Simulation summary

Crystal & Space group & System & measured & Theory & V/N [Å³ per atom] \\
\hline
anatase HfO$_2$ & - & - & HfO2 (P21/c): volume = 11.53 Å³/atom (diffraction) & r²SCAN+U & 14 \\
LaPtNbO$_6$ & Pc & - & - & r2SCAN & 13 \\
Sr$_2$RuNbO$_6$ & P2$_1$/c & - & - & r2SCAN & 13 \\
HgBeSe$_2$ & Pca2$_1$ & - & - & r²SCAN+rVV10 & 22 \\
PdGeO$_3$ & C2/c & NSP calculation & - & r2SCAN & 10 \\
W$_3$Co$_2$Al & Fd$\bar{3}$m & - & - & r2SCAN & 14 \\
WNiCu$_2$ & Pmc2$_1$ & - & - & r2SCAN & 12 \\
Sn2GeAs4 & P3m1 & - & - & r²SCAN+rVV10 & 26 \\